DFT results

hybrid DFT (HSE06) predicts that trigonal ZnS (zinc(II) sulfide) in P3m1, trigonal has a volume of 20 Å³ per atom. Experiment gives ZnS (16-layer polytype, P63mc) a volume of 19.78 Å³/atom (diffraction).

hybrid DFT (HSE06) gives orthorhombic Ga4AlAs2Sb3 in Imm2, orthorhombic a calculated smallest direct gap of 0.840 eV.

HISS gives hexagonal Y3IrAl3SnGe in P-6, hexagonal (uniaxial strain ∥ [11-20]: +0.75%) a calculated band gap of 0.0 eV.

OFR2 gives tetragonal InGaAs2 in P4/mmm, tetragonal a density of states within about 0.4 eV of the Fermi level of 0.553 states/eV per atom.

PET-OMat-S (machine-learned potential) predicts that cubic S (sulphur) in Pm-3m, cubic (at a pressure of 1.5 GPa) has a volume of 17 Å³ per atom. In experiments on S (Fddd) at ambient pressure, the volume is 25.76 Å³/atom (298 K, diffraction).

WC predicts that tetragonal BaAgSn6 in P4/mmm, tetragonal has a density of states within about 0.2 eV of the Fermi level of 0.435 states/eV per atom.

EAM (force field) gives orthorhombic Co4PtFe in Pmm2, orthorhombic a shear modulus (Hill average) of 50.20 GPa, a Young's modulus (Hill average) of 137.7 GPa, a Poisson's ratio (Hill average) of 0.371, a longitudinal speed of sound in a polycrystal of 4.607 km/s, a transverse speed of sound in a polycrystal of 2.086 km/s and an elastic Debye temperature of 308.7 K.

SOGGA gives trigonal Ta3Cr7FeAl in P3m1, trigonal a density of states within about 0.4 eV of the Fermi level of 0.898 states/eV per atom.

r²SCAN+rVV10 gives hexagonal Fe3PbTe2 in P63/mmc, hexagonal a lowest optical phonon at the zone centre (negative if imaginary) of -46.15 cm⁻¹.

WC predicts that cubic Pt7Pd in Fm-3m, cubic (at a pressure of 3 GPa) has a density of states within about 0.2 eV of the Fermi level of 1.846 states/eV per atom.

MACE-MPA-0 (machine-learned potential) gives orthorhombic Co4Pd3Ni in Immm, orthorhombic a volume of 13 Å³ per atom.

PET-MAD-S 1.6 (machine-learned potential) predicts that orthorhombic RbNa2Bi in Pmmn, orthorhombic (remark: doubtful: it relaxed to a cell whose proportions differ from the given one's by over 8%) has a shear modulus (Hill average) of 6.85 GPa, a Young's modulus (Hill average) of 17.02 GPa, a Poisson's ratio (Hill average) of 0.243, a longitudinal speed of sound in a polycrystal of 2.314 km/s, a transverse speed of sound in a polycrystal of 1.349 km/s and an elastic Debye temperature of 133.1 K.

PET-OMat-S+D3(BJ) (machine-learned potential) gives monoclinic Bi4Sb2Te9 in Cm, monoclinic a lowest optical phonon at the zone centre (negative if imaginary) of 32.87 cm⁻¹.

hybrid DFT (HSE06) predicts that monoclinic CaCdNb4O12 in C2/m, monoclinic has a calculated smallest direct gap of 4.919 eV.

TASK gives HP1-silicon disulfide (shear strain of +1.2% between the [010] and [100] directions) a calculated smallest direct gap of 4.629 eV.

PET-OMat-S (machine-learned potential) predicts that K2CdGeSe3S in P2 has a bulk modulus of 20 GPa.